Calculated properties

CoMoN2 (space group No. 194), at the lattice parameters of CdMoN2
functional: r2SCAN
magnetization M: 0.7 μB per atom

CsHgBrCl2 (space group P21/m)
functional: LAK
electron effective mass: 0.66 m₀

AlBP2 (space group No. 160), +2.4% [1-100]/[0001] shear strain
functional: HSE06
calculated direct band gap: 2.388 eV

SrCu2O2 (space group No. 141), uniaxially strained by -1.6% along [110]
functional: rigid-ion Morse (force field)
remark: doubtful: it relaxed to a cell whose proportions differ from the given one's by over 8%
E(ε) − E(0): 0.528 meV atom⁻¹
uniaxial stress σ (positive in tension): -0.768 GPa

CaAu4P2 (space group R-3m)
functional: r2SCAN+SOC
DOS within ~0.2 eV of EF: 0.175 states/eV per atom

HfZrMn4 (space group F-43m), -0.5% uniaxial strain along [110]
functional: PBEsol+DMFT
calculated band gap: 0.0 eV

HfS (space group I41md), -2% biaxial strain in the (001) plane
functional: MACE-MPA-0+D3(BJ) (machine-learned potential)
minimum optical phonon frequency ω_min at the Γ point (imaginary modes negative): 100.5 cm⁻¹

alpha-Ti (space group No. 194), uniaxially strained by +2% along [0001]
functional: LDA
volume: 16 Å³/atom
experimental value: unstrained Ti (P63/mmc): volume = 17.64 Å³/atom (diffraction)